DFT results

monoclinic CaLa<sub>2</sub>HfAs<sub>4</sub> in P2/m, No. 10 by r²SCAN+rVV10 => volume 26 Å³ per atom
monoclinic CsYPtTe<sub>3</sub> in P2<sub>1</sub>/m, No. 11 by r²SCAN+rVV10 => volume 34 Å³ per atom
rhombohedral Pd<sub>3</sub>Pt<sub>5</sub> in R-3m, No. 166 by r2SCAN => volume 15 Å³ per atom
tetragonal VNiGa<sub>2</sub> in P4/mmm, No. 123 by r2SCAN => volume 13 Å³ per atom
C2H3CuN4 in P21/c by r²SCAN+rVV10 => volume 9 Å³ per atom [measured: volume = 10.10 Å³/atom (293 K, diffraction)]
tetragonal CoBe<sub>3</sub> in I4/mmm, No. 139 by r2SCAN => volume 8 Å³ per atom
LiHgO in C2/m by r²SCAN+rVV10 => volume 14 Å³ per atom
tetragonal Ca<sub>5</sub>PdPt<sub>4</sub> in P4/mmm, No. 123 by r2SCAN => volume 21 Å³ per atom
Ca2Cu4Ga3Ge in P-4m2 by r2SCAN => volume 17 Å³ per atom
trigonal Cs<sub>3</sub>CuCd<sub>2</sub>Br<sub>9</sub> in P-3m1, No. 164 by r²SCAN+rVV10 => volume 31 Å³ per atom
Rb2NpSnTe4 in P2/m by r²SCAN+rVV10 => volume 38 Å³ per atom
monoclinic NpSe<sub>2</sub>S in P2<sub>1</sub>/m, No. 11 by r²SCAN+rVV10 => volume 26 Å³ per atom
monoclinic K<sub>3</sub>NbO<sub>3</sub>S in P2<sub>1</sub>/m, No. 11 by r2SCAN => volume 22 Å³ per atom
trigonal RbSrAsCl<sub>6</sub> in P312, No. 149 by r²SCAN+rVV10 => volume 33 Å³ per atom
orthorhombic Y<sub>3</sub>FeO<sub>6</sub> in Cmc2<sub>1</sub>, No. 36 by r²SCAN+U => volume 13 Å³ per atom
YSc2Te in Cmcm by r²SCAN+rVV10 => volume 25 Å³ per atom